Crystal & Space group & System & Method & Remark & Result & measured \\
\hline
Mn4Fe2GaGe & Pmmm & - & vdW-DF-cx & - & spin polarization ratio near the Fermi energy 20.83 %; max. atomic spin moment ms 1.951 μB & - \\
AlNiCoNb & P-43m & - & PBEsol & - & mass density 7.654 g/cm^3; average nearest-neighbour interatomic distance 2.548 angstrom; unit cell dimension a 5.907 angstrom & - \\
MoW2Ge2Si4 & Fmm2 & - & PET-OMat-S (machine-learned potential) & - & Voigt–Reuss–Hill shear modulus 143.6 GPa; Young's modulus E in the Hill approximation 345.3 GPa; ν (Hill average) 0.202; longitudinal wave velocity of the polycrystalline aggregate 6.411 km/s; transverse elastic wave velocity in the polycrystal 3.917 km/s; Debye temperature derived from elastic moduli 531.6 K & - \\
Ag2MgBaAs2O8 & P-3 & - & HSE06 & - & mean atomic volume 13.7 Å³ per atom & - \\
Si5Ge6C & P3m1 & -0.75% uniaxial strain along [0001] & SOGGA11-X & doubtful & calculated lowest direct band-gap energy E_dir 0.947 eV & - \\
ZnSiCl6 & R-3 & on the lattice of CdSiCl6 & evGW0@r²SCAN & - & calculated band gap 4.47 eV & - \\
ScRhInAl4 & P4/mmm & - & PBEsol & - & C33 189.5 GPa; C44 55.87 GPa; ν (Hill average) 0.257; longitudinal wave velocity of the polycrystalline aggregate 6.048 km/s; transverse elastic wave velocity in the polycrystal 3.460 km/s; Debye temperature derived from elastic moduli 440.6 K & - \\
MnBa2P2O8 & C2/m & +1.6% biaxial strain in the (001) plane & HISS & - & mean atomic volume 16.7 Å³ per atom & unstrained MnBa2P2O8 (P21/c): volume 14.89 Å³/atom (diffraction) \\
BiAgTe2 & I-42d & - & HSE06 & - & formation energy -0.11 eV atom⁻¹ & - \\
Al5PAs3Sb & Imm2 & Imm2 order with 20% unlike pairs & HSE06 & - & unit cell dimension a 4.056 angstrom; unit cell dimension b 4.057 angstrom; c-axis length 28.68 angstrom; mass density 3.607 g/cm^3; average nearest-neighbour interatomic distance 2.466 angstrom & - \\
ordered PtNiGe0.5Si0.5 & P4mm & - & LDA & - & near-Fermi-level density of states (DOS, window half-width ≈ 0.2 eV) 0.130 states/eV per atom & - \\
Cu3K2Br5 & C2/m & - & PBEsol & - & formation energy -0.90 eV atom⁻¹ & - \\